DFT results

With r2SCAN, we obtain for Zr6N (space group P-31m) a ρ of 6.43 g/cm^3, an E_compound − E_competing phases of 18 meV atom⁻¹, an atomisation energy per atom of 6.14 eV per atom and a density of states at the Fermi level of 0.84 per eV per atom.
Calculations on ZrGeO4 (space group I41/a) with PBE0 yield a net magnetic moment μ of 0.00 Bohr magnetons per atom.
Calculations on YInSe3 (space group R3m) with r2SCAN+D4 yield a G-modulus of 18 GPa and a Young's modulus E of 45 GPa.
Calculations on the (001) facet of Ti3Ni4Si4 (space group Immm) with RPA, on RPBE's structures yield a RPA adsorption energy of CO of -1.95 eV.
Measurements on BaCu2SnS4 (trigonal, P31) find a density of 4.574 g/cm³ (single crystal, calculated from X-ray cell). With r2SCAN, we obtain for BaCu2SnS4 (space group P3121) a ρ of 4.58 g/cm^3, an E_compound − E_competing phases of -14 meV atom⁻¹ and an atomisation energy per atom of 4.08 eV per atom.
With r2SCAN+U, we obtain for the (331) facet of spinel MgCr2O4 a surface energy per unit area of 2.29 J/m².
Calculations on GeS2F12 (space group Pnnm) with HSE06 yield a computed band gap of 7.25 eV.
Calculations on BaLaCuS3 (space group Pnma) with r2SCAN+rVV10 yield a volume of 23.5 A^3/atom.
With r2SCAN, we obtain for the (103) facet of NdAu2Ge2 (space group I4/mmm) a surface energy per unit area of 0.63 J/m².
With r2SCAN, we obtain for FeGaTeO6 (space group P-31c) a highest magnetic moment on any atom of 4.00 μB, a net magnetization of 0.00 T and an energy of the lowest non-ferromagnetic order relative to the ferromagnetic state of -30 meV per magnetic atom.
With r2SCAN, we obtain for YHfN2 (space group I41/amd) a net magnetic moment μ of 0.00 Bohr magnetons per atom.
With HSE06, we obtain for calcite-type InBO3 a computed minimum direct band gap of 5.19 eV.
Calculations on Nb4Ni4Si7 (space group I4/mmm) with r2SCAN yield a ρ of 6.80 g/cm^3, an E_compound − E_competing phases of -9 meV atom⁻¹, an atomisation energy per atom of 5.79 eV per atom and a density of states at the Fermi level of 0.43 per eV per atom.
With r2SCAN+rVV10, we obtain for the (100) facet of Nb2SeF14 (space group P21/c) a surface energy per unit area of 0.09 J/m².
With r2SCAN+rVV10, we obtain for Ag3Hg2In3Te8 (space group P-4) an incompressibility of 43 GPa.
Calculations on MnFe2 (space group Cmcm) with r2SCAN yield a highest magnetic moment on any atom of 3.51 μB, a net magnetization of 0.00 T, a magnitude of the spin polarisation of the Fermi-level density of states of 0.00 % and an energy of the lowest non-ferromagnetic order relative to the ferromagnetic state of -63 meV per magnetic atom.
Calculations on ZrTiMo (space group I4mm) with r2SCAN yield a ρ of 7.04 g/cm^3, an E_compound − E_competing phases of 92 meV atom⁻¹, an atomisation energy per atom of 5.32 eV per atom and a density of states at the Fermi level of 1.01 per eV per atom.
Calculations on α′-HfMo2O8 with HSE06 yield a computed minimum direct band gap of 4.97 eV, a ρ of 4.27 g/cm^3 and an E_compound − E_competing phases of -50 meV atom⁻¹.
With r2SCAN+rVV10, we obtain for Cu2GeTeSe2 (space group Imm2) an incompressibility of 67 GPa.
Experiment gives GeS (Pnma) a smallest direct gap of 1.6 eV (single crystal, room-temperature absorption). With G0W0@r2SCAN, we obtain for α-GeS (start: r²SCAN) a lowest direct r2SCAN+G0W0 bandgap of 1.83 eV and a difference between the direct and fundamental band gaps (G0W0 from r2SCAN) of 0.00 eV.
Calculations on BiIrO4 (space group C2/c) with r2SCAN yield a volume of 12.3 A^3/atom.
With r2SCAN+rVV10, we obtain for zhangpeishanite (BaClF) a computed minimum direct band gap of 5.86 eV.
Calculations on LaMnSi2 (space group Cmcm) with r2SCAN yield an energy cost of the most favourable interchange of two atoms of different species of 1.47 eV.
With GW (G0W0@r2SCAN), we obtain for Ga2TeSe2 (space group I41md) (start: r²SCAN) a computed band gap of 2.99 eV.
Calculations on CrVS3 (space group R-3) with r2SCAN yield a highest magnetic moment on any atom of 2.81 μB, a net magnetization of 0.27 T and an energy of the lowest non-ferromagnetic order relative to the ferromagnetic state of -36 meV per magnetic atom.
With r2SCAN, we obtain for Li12PtPa3Se16 (space group C2) a volume of 21.7 A^3/atom.
With r2SCAN, we obtain for V_O^0 in Ba2Ru3O10 (space group C2/m) a vacancy-induced Δμ_tot of 0.25 μB.
With r2SCAN+rVV10, we obtain for Dy3Au4Zn2 (space group Amm2) a G-modulus of 32 GPa and a Young's modulus E of 86 GPa.
With r2SCAN, we obtain for Mg3CdSe4 (space group Pmn21) a ρ of 3.87 g/cm^3, an E_compound − E_competing phases of 1 meV atom⁻¹ and an atomisation energy per atom of 3.33 eV per atom.
Calculations on AlZr3N2 (space group P63/mmc) with the RPA on formation and cohesion (on r2SCAN's orbitals) yield a cohesive energy E_coh from ACFDT-RPA of 6.49 eV per atom.
With HSE06, we obtain for Zn3Ni36MnO40 (space group P-1) (remark: the magnetic order is undecided) a net magnetic moment μ of 0.04 Bohr magnetons per atom.
With r2SCANh, we obtain for Ca7Pd8ScTe8O48 (space group P1) a volume of 12.6 A^3/atom.